Calculated properties

[PBE+D3(BJ)] W3MoS8 (Pmm2), -1.2% biaxial strain in the (010) plane: volume = 17 Å³ per atom
[LDA] IrPtSi4Ti2 (Pm, #6), (100) biaxial strain, ε = +1.5%: volume = 14 Å³ per atom
[SevenNet-l3i5 (machine-learned potential)] GeO6Pb2Zr (Amm2, #38): volume = 14 Å³ per atom
[vdW-DF-cx] BaSrTi2O6 (Pmm2): volume = 12 Å³ per atom
[r2SCAN+rVV10] Zn3GeO4 (R3m): volume = 12 Å³ per atom
[GFN1-xTB (tight binding)] CSi (Imm2, #44): volume = 12 Å³ per atom [experiment: CSi (R3m): volume = 10.33 Å³/atom (diffraction)]
[GGA-PBE] Ba2Ni4O8Y (Cmmm, #65): volume = 13 Å³ per atom
[r²SCAN] AuCs2I6Tl (P4/mmm, #123): volume = 44 Å³ per atom